DFT results

Calculations on cubic Re₂ScTa [Fm-3m] with r²SCAN yield a bulk modulus B0 of 228 GPa.
With r²SCAN, we obtain for rhombohedral LuMgNi₄Sn₂ [R-3m] a density of 9.18 g cm⁻³, a cohesive energy Ec of 4.23 eV per atom and a density of states at the Fermi level of 0.51 per eV per atom.
With r2SCAN+U, we obtain for monoclinic Ba₂Co₂O₅ [C2] a maximum on-site magnetic moment of 2.65 Bohr magnetons, a μ_0M_s of 0.00 T and an energy of the lowest non-ferromagnetic order relative to the ferromagnetic state of -174 meV per magnetic atom.
Calculations on cubic CrN₄Nb₃ [Pm-3m] with GGA-PBE yield an atomic volume of 10.4 Å³/atom.
With r2SCAN+U, we obtain for monoclinic CoF₆KNi [P2/m] a maximum on-site magnetic moment of 3.09 Bohr magnetons, a μ_0M_s of 0.00 T and an energy of the lowest non-ferromagnetic order relative to the ferromagnetic state of -133 meV per magnetic atom.
With r²SCAN, we obtain for rhombohedral Cd₂Hf₉Li₃Mg₄ [R3] an atomic volume of 21.1 Å³/atom.
With HSE, we obtain for orthorhombic AlISe [Pmn2₁] a computed minimum direct energy gap of 2.64 eV.
Calculations on monoclinic lithium borofluoride (LiBF₄) [Cc] with PBE0 yield a computed VBM–CBM gap of 11.24 eV.
With HSE, we obtain for tetragonal CrCs₂F₅ [P4/mmm] a computed minimum direct energy gap of 5.07 eV and a density of 3.87 g cm⁻³.
With GGA-PBE, we obtain for Hf2IrGe [Amm2] an atomic volume of 18.7 Å³/atom.
In experiments on GdNi (Cmcm), the volume is 20.62 Å³/atom (diffraction). Calculations on orthorhombic GdNi [Cmcm] with r²SCAN yield an atomic volume of 20.4 Å³/atom.
Calculations on cubic Ac₂CoO₆Sc [Fm-3m] with GGA-PBEsol yield an atomic volume of 12.1 Å³/atom.
With r²SCAN, we obtain for Co5B2P [I4/mcm] an atomic volume of 9.1 Å³/atom.
With HSE, we obtain for tetragonal IReSe [I-4m2] a computed minimum direct energy gap of 0.91 eV.
Calculations on monoclinic rhenium oxide trichloride (ReOCl₃) [P2₁/c] with r2SCAN+rVV10 yield a density of 4.63 g cm⁻³, a ΔE vs. competing phases of 110 meV per atom and a cohesive energy Ec of 3.99 eV per atom.
Calculations on rhombohedral S₁₂Sb₄Si₃ [R3] with r²SCAN yield a formation enthalpy of -0.42 eV per atom.
Calculations on tetragonal HLaSiZr [P4/nmm] with r²SCAN yield a total magnetic moment per atom of 0.00 μB/atom.
With r²SCAN, we obtain for triclinic Br₆NbTe₂ [P-1] a density of 3.79 g cm⁻³, a ΔE vs. competing phases of 22 meV per atom and a cohesive energy Ec of 2.83 eV per atom.
With r²SCAN, we obtain for tetragonal Ge₂Ir₂La [I4/mmm] a density of 11.86 g cm⁻³, a ΔE vs. competing phases of 10 meV per atom, a cohesive energy Ec of 6.05 eV per atom and a density of states at the Fermi level of 0.31 per eV per atom.
Measurements on Ag4P2O7 (phase not stated) find a formation enthalpy of -1.51 eV/atom (298 K). Calculations on Ag4P2O7 [C2] with r²SCAN yield a formation enthalpy of -1.39 eV per atom.
In the lab, Ho2O3 (Ia-3) shows a band gap of 5.3 eV. Calculations on monoclinic holmium sesquioxide (Ho₂O₃) [C2/m] with HSE (remark: 4f levels left out) yield a computed VBM–CBM gap of 5.63 eV.
With r²SCAN, we obtain for TiFe7 [Im-3m] a maximum on-site magnetic moment of 2.71 Bohr magnetons, a μ_0M_s of 1.87 T and a Fermi-level spin polarization magnitude of 58 %.
Calculations on tetragonal As₂CuPa [P4/nmm] with r²SCAN yield a density of 9.80 g cm⁻³, a cohesive energy Ec of 4.71 eV per atom and a density of states at the Fermi level of 0.709 per eV per atom.
With r²SCAN, we obtain for Ba3SrBi2O9 [P-3m1] a density of 7.07 g cm⁻³, a ΔE vs. competing phases of 13 meV per atom and a cohesive energy Ec of 4.71 eV per atom.
With r²SCAN, we obtain for K8Na2S5 [I4/m] a density of 1.82 g cm⁻³, a ΔE vs. competing phases of 33 meV per atom and a cohesive energy Ec of 2.82 eV per atom.
Calculations on hexagonal KMn₂O₆Rh [P6₃/mcm] with r²SCAN yield a maximum on-site magnetic moment of 2.55 Bohr magnetons, a μ_0M_s of 0.00 T and an energy of the lowest non-ferromagnetic order relative to the ferromagnetic state of -28 meV per magnetic atom.
Calculations on orthorhombic Ba₂HgO₃ [Pnma] with r²SCAN yield a total magnetic moment per atom of 0.00 μB/atom.
With r²SCAN, we obtain for hexagonal Ni₂Pd₃Sr [P6/mmm] an atomic volume of 17.0 Å³/atom.
With optB86b-vdW, we obtain for ZrBr2Cl [C2/m] a density of 4.19 g cm⁻³.
Calculations on hexagonal B₄MoSn₂Ti₃ [P-6m2] with GGA-PBE yield a total magnetic moment per atom of 0.00 μB/atom.
Calculations on orthorhombic Cl₈CuFeLi₅ [Immm] with r2SCAN+U yield a total magnetic moment per atom of 0.00 μB/atom.
Calculations on hexagonal BiRb₃ [P6₃/mmc] with r2SCAN+rVV10 yield a bulk modulus B0 of 11 GPa.